| compound | symmetry | case | functional | remark | result | measured |
|---|---|---|---|---|---|---|
| Ba2InAsO6 | P4/mmm | - | PET-OMat-S (machine-learned potential) | - | B_0 111 GPa | - |
| Fe7Mn | Cmmm | - | PET-OMat-S (machine-learned potential) | - | cell volume per atom 11.3 Å³/atom | - |
| InGaAlP3 | Imm2 | ε_biax = -1% in the (001) plane | PBE | - | low-frequency dielectric constant 12.6 | - |
| ScIn2YN4 | C2/m | - | PBEsol | doubtful | hole effective mass (harmonic mean over directions) 0.605 mₑ | - |
| arsenopyrite-type CoSb2 | - | - | PBE | - | mass per unit volume 8.204 g/cm3; average nearest-neighbor distance ⟨d_NN⟩ 2.538 Å; unit-cell edge length a 6.531 Å; b-axis lattice constant 6.411 Å; unit-cell parameter c 6.568 Å; angle between the a and c axes of the conventional cell 117.1 degrees | density = 8.34 g/cm³ (300 K), a = 6.508, b = 6.388, c = 6.543 Å (powder, on the paper's own axes) |
| PbSnS2 | P4mm | - | rev-vdW-DF2 | - | mass per unit volume 6.360 g/cm3; average nearest-neighbor distance ⟨d_NN⟩ 2.778 Å; unit-cell edge length a 5.002 Å; average distance from the Pb site to its 4 nearest neighbors 2.858 Å | PbSnS2 (teallite, Pnma): density = 6.36 g/cm³ (measured on mineral) |
| ordered In0.5Al0.125Ga0.375P0.75As0.25 | Pm | ε_biax = -2.4% in the (001) plane | SevenNet-l3i5 (machine-learned potential) | - | E_strain 10.91 meV per atom; average in-plane stress (tensile positive) -3.043 GPa | - |
| α-cristobalite GeO2 | P41212 | - | PBE | - | B_0 20 GPa | GeO2 (rutile structure, P42/mnm): bulk modulus = 257.6 GPa (298 K, adiabatic) |
| VW2N3 | R32 | +2.4% (0001) biaxial strain, out-of-plane dimension fixed | PET-OMat-S (machine-learned potential) | - | E_strain 27.57 meV per atom; average in-plane stress (tensile positive) 17.57 GPa | - |
| SiC | P3m1 | - | r²SCAN | - | near-Fermi-level density of states (DOS, window half-width ≈ 0.4 eV) 0.068 states/eV per atom | - |
| GaAlN2 | R3m | - | LDA | - | average electron effective mass 0.24 mₑ | - |
| ScGaGeSiO7 | P1 | ε_biax = -2% in the (001) plane | PBEsol | - | computed band gap E_g 3.97 eV | - |
| Er2NiAs2 | P63/mmc | - | PBE | - | unit-cell edge length a 4.077 Å; unit-cell parameter c 14.08 Å | a = 4.083, c = 13.724 Å (powder, X-ray diffraction) |
| CuPt-ordered GaP0.5As0.5 | - | ε_biax = +2.25% in the (0001) plane | GFN1-xTB (tight binding) | - | lowest zone-center optical phonon frequency (negative if imaginary) 59.29 cm^-1 | - |
| Cr3InN4 | Pm-3m | - | SevenNet-l3i5 (machine-learned potential) | not the ground state | polycrystalline longitudinal elastic wave velocity v_l 6.969 km s⁻¹; speed of sound (shear waves, polycrystal) 3.642 km s⁻¹; Debye temperature Θ_D from the average sound velocity 560.0 K | - |
| InGa2P3 | P3m1 | on the lattice of InGa2As3 | PBE | - | single-crystal elastic constant C44 32.65 GPa; Poisson's ratio (Hill) 0.120; polycrystalline longitudinal elastic wave velocity v_l 4.636 km s⁻¹; speed of sound (shear waves, polycrystal) 3.047 km s⁻¹; Debye temperature Θ_D from the average sound velocity 336.7 K | - |
| parkerite-type Pd3Bi2Se2 | - | ε_biax = +3% in the (010) plane | PBEsol | - | cell volume per atom 22.0 Å³/atom | - |
| In3Al5 | P2/m | - | optB88-vdW | doubtful: the cells may differ in a second way, such as a distortion that only some of them made, so their differences needn't come from the stated change | near-Fermi-level density of states (DOS, window half-width ≈ 0.2 eV) 0.397 states/eV per atom | - |
| Mo3VSe4Te4 | Cm | ε = +1% along [100], all other strain components zero | r2SCAN+rVV10 | - | near-Fermi-level density of states (DOS, window half-width ≈ 0.4 eV) 0.455 states/eV per atom; E_strain 0.205 meV per atom; σ_uniaxial (tensile > 0) 0.382 GPa | - |
| Pb2BiNbO6 | Pmm2 | - | r2SCAN+rVV10 | - | maximum first-shell bond length around lead 2.807 Å | - |
| MnS2 | Pnnm | - | LDA | not the ground state | magnetization M 0.27 μB per atom | - |
| ordered Bi2Te1.5Se1.5 | - | sheet | HSE06@PBE | - | ionisation energy 5.93 eV | - |
| ordered Ga0.5Al0.5Sb | R3m | - | PBE | - | cell volume per atom 30.2 Å³/atom | - |
| Sn2GeSiO8 | Pmmm | +4.5% shear strain between [010] and [100] | rigid-ion Morse (force field) | - | E_strain 10.46 meV per atom; σ_shear 7.155 GPa | - |
| Nb2ZrRe | P2/m | - | PBEsol | - | lowest zone-center optical phonon frequency (negative if imaginary) 130.7 cm^-1 | - |
| ordered Hg0.6Zn0.4S0.6Se0.4 | Cm | - | PBEsol | - | cell volume per atom 24.0 Å³/atom | - |
| ordered InGa0.5Al0.5O3 | Cm | - | PBE | - | hole effective mass (harmonic mean over directions) 3.711 mₑ | - |
| Ba2TiSnO6 | Amm2 | +1% uniaxial strain along [001] | rigid-ion Morse (force field) | doubtful | cell volume per atom 13.5 Å³/atom | - |
| ordered W0.5Mo0.5PI | Pmc21 | - | optB88-vdW | - | cell volume per atom 23.8 Å³/atom | - |
| WRe7 | Pmmm | - | PBEsol | - | maximum first-shell bond length around tungsten 2.789 Å | - |
| NiCo2S4 | C2/m | - | PBE | - | cell volume per atom 14.1 Å³/atom | - |
| ordered Si0.5Ge0.5 | Pm | - | PET-OMat-S (machine-learned potential) | - | Debye temperature Θ_D from the average sound velocity 434.9 K | - |